Calculated properties

At the LDA level, Ru2Mn (P-3m1) (remark: not the ground state; doubtful; without LO-TO splitting) shows a maximum zone-center phonon frequency (no LO-TO splitting) of 239 1/cm.
According to LDA, PoY (Fm-3m) (remark: without LO-TO splitting) has a maximum zone-center phonon frequency (no LO-TO splitting) of 161 1/cm.
At the GGA-PBEsol level, MgSiO3 (P21/c) (+2% biaxial strain in the (100) plane) (remark: without LO-TO splitting) shows a maximum zone-center phonon frequency (no LO-TO splitting) of 1106 1/cm. Experimentally, unstrained MgSiO3 (R-3) has a highest zone-centre phonon of 802 cm⁻¹ (powder, 293 K, Raman spectroscopy).
At the PET-MAD-S 1.6 (machine-learned potential) level, δ-H2Ti (+1% uniaxial strain along [110]) (remark: doubtful: the cells may differ in a second way, such as a distortion that only some of them made, so their differences needn't come from the stated change; without LO-TO splitting) shows a maximum zone-center phonon frequency (no LO-TO splitting) of 1333 1/cm.